First-principles data

According to DFT (PBEsol), Pb2Hg5SeTe6 in R3m, no. 160 has a ρ of 9.535 g/cm3, an average nearest-neighbor distance ⟨dNN⟩ of 3.020 angstrom, a unit-cell edge length a of 4.294 angstrom, a lattice constant c of 74.01 angstrom and an avg. NN distance at the Hg site (6 neighbors) of 3.007 angstrom.

According to r2SCAN meta-GGA, Co2Pt5Pd3Si5 in R3m, no. 160 has a ρ of 11.09 g/cm3, an average nearest-neighbor distance ⟨dNN⟩ of 2.397 angstrom, a unit-cell edge length a of 3.505 angstrom, a lattice constant c of 65.56 angstrom and an avg. NN distance at the Pd site (8 neighbors) of 2.731 angstrom.

According to DFT (PBEsol), ScGa2N3 in Amm2, no. 38 has a mean atomic volume of 12 A^3/atom.

According to HISS, VO in I-4m2 has a largest single-site spin moment (m_max) of 1.893 Bohr magnetons.

According to HSE06+BSE, Ca3Sc3Sn2TaO14 in P321, no. 150 (at 3 GPa) has an Eb (lowest direct exciton) of 0.615 eV, an energy of the first bright exciton of 4.143 eV and a n at 589 nm including e–h interaction of 2.026.

According to mBEEF, ZrTiTe4 in P2/m (-1.2% biaxial strain in the (100) plane) has a computed band-gap energy of 0.0 eV.

According to DFT (PBEsol), TiFeSi2 in Fm-3m, no. 225 has a magnetic moment per atom of 0.5 μ_B/atom.

According to DFT (PBEsol), Au2InBi in P4/mmm, no. 123 (-2.25% uniaxial strain along [100], other dimensions held) has a DOS near EF (about ±0.2 eV) of 0.408 states/eV per atom, a mean magnitude of the group velocity on the Fermi surface of 10.38 10⁵ m/s and a σ_uniaxial (tensile > 0) of -2.207 GPa.

According to r2SCAN meta-GGA, ZrCo2Sb2 in P-3m1, no. 164 (at 6 GPa) has a mean atomic volume of 17 A^3/atom.

According to MACE-MPA-0 (machine-learned potential), Zn2Ge3O8 in C2/m, no. 12 has a mean atomic volume of 11 A^3/atom. When Zn2Ge3O8 (P4332) is measured, the volume is 10.65 Å³/atom (diffraction).

According to r2SCAN meta-GGA, Nb2Ti2BiSb in I4mm, no. 107 has a B0 of 99 GPa.

At the DFT (PBEsol) level, Fe4PtPd in F-43m, no. 216 (+2% uniaxial strain along [001], other dimensions held) shows a DOS near EF (about ±0.2 eV) of 0.748 states/eV per atom, a spin polarization ratio near the Fermi energy of -6.09 %, a largest single-site spin moment (m_max) of 2.309 Bohr magnetons, a magnetocrystalline anisotropy K per atom (K > 0 for an easy axis) of 0.081 meV atom⁻¹, a MCA energy density (+ easy axis, − easy plane) of 1.043 MJ/m³ and a μ_orb of the most magnetic element of 0.038 Bohr magnetons.

At the MACE-MPA-0 (machine-learned potential) level, Dy2Pd3ZnSi4 in P-4m2, no. 115 shows a lowest ω_opt(Γ) (< 0 if imaginary) of 62.23 cm⁻¹.

At the MACE-MPA-0+D3(BJ) (machine-learned potential) level, CaCdPH in R-3m, no. 166 (on the lattice of CaZnPH) shows a single-crystal elastic constant C44 of 54.78 GPa, a νH of 0.279, a polycrystalline longitudinal elastic wave velocity vl of 5.467 km s⁻¹, a polycrystalline transverse sound velocity of 3.026 km s⁻¹ and a θD^el of 396.8 K.

At the DFT (PBEsol) level, Ti3MoSi2 in P-3m1, no. 164 shows a DOS near EF (about ±0.2 eV) of 0.732 states/eV per atom.

According to HSE06 hybrid DFT, WSn2 in Fddd, no. 70 has a mean atomic volume of 21 A^3/atom.

At the HSE06 hybrid DFT level, Cu3Se2 in R32, no. 155 (+1.2% biaxial strain in the (0001) plane) shows a DOS near EF (about ±0.2 eV) of 0.590 states/eV per atom.

According to PET-OMat-S (machine-learned potential), GaB4As3P2 in R3m, no. 160 has a B0 of 115 GPa.

At the r2SCAN meta-GGA level, ordered Sn0.5Si0.5O2 in Cc, no. 9 (+1.5% shear strain between [001] and [010]) shows an average nearest-neighbor distance ⟨dNN⟩ of 1.670 angstrom, a distance from oxygen to the closest atom in its first coordination shell of 1.605 angstrom and a maximum distance from O to its first-shell neighbors of 1.641 angstrom.

According to EAM (force field), Heusler TaCo2Al (+1% biaxial strain in the (001) plane) has a total energy per atom referenced to zero strain of 0.050 meV atom⁻¹ and an average in-plane stress (tensile positive) of 0.147 GPa.

According to r²SCAN+D3(BJ), Sn2VS4Te2 in Cm, no. 8 has a mean atomic volume of 25 A^3/atom.

At the PBEsol+D3(BJ)+U level, a two-dimensional (2D) nanosheet of ordered InBr0.5I0.5 (remark: doubtful) shows an electron affinity of 5.2 eV.

At the PET-MAD-S 1.6+D3(BJ) (machine-learned potential) level, Au2AlGaS4 in I222, no. 23 shows a ΔHf of -0.7 eV per atom.

According to M06-SX, S in P42/mnm, no. 136 (at 4 GPa) has a computed band-gap energy of 0.0 eV. Measurements on S (Fddd) at ambient pressure find a band gap of 2.5 eV.